When perovskite KCuF3 [I4/mcm, #140] is calculated with PBE, the μ_spin(Cu) is 0.60 μB. In the lab, it shows an ordered moment of 0.49 μB (for Cu).

When T′-Nd2CuO4 (at the r2SCAN+U geometry) is calculated with PBEsol with its own U and V (remark: 4f moments left out), the μ_spin(Cu) is 0.65 μB. Experimentally, it has an ordered moment of 0.46 μB (for Cu, 80 K, neutron powder diffraction).

When trippkeite CuAs2O4 is calculated with HSEsol, the μ_spin(Cu) is 0.75 μB.

We ran optB88-vdW on dolerophanite (Cu2O(SO4)) and found that its μ_spin(Cu) is 0.50 μB. Experiment gives Cu2O(SO4) (C2/m) an ordered moment of 0.86 μB (monoclinic dolerophanite, for Cu, 1.5 K, neutron powder diffraction).

When Cu3Mg(OH)6Cl2 [P-3m1] is calculated with B3LYP, the μ_spin(Cu) is 0.74 μB.

We ran PBE on Sr2CuO2Cl2 [I4/mmm, #139] and found that its μ_spin(Cu) is 0.00 μB. In experiments on Sr2CuO2Cl2 (I4/mmm), the ordered moment is 0.34 μB (K2NiF4 type, single crystal, for Cu, 10 K, neutron diffraction).

We ran AM05 on Tl2Ba2CaCu2O8 [I4/mmm, #139] and found that its μ_spin(Cu) is 0.00 μB.

When paramelaconite (Cu4O3) is calculated with SCAN, the μ_spin(Cu) is 0.61 μB. In experiments on Cu4O3 (I41/amd), the ordered moment is 0.46 μB (for Cu, on Cu²⁺, the only magnetic site, by neutron diffraction, on a natural single crystal).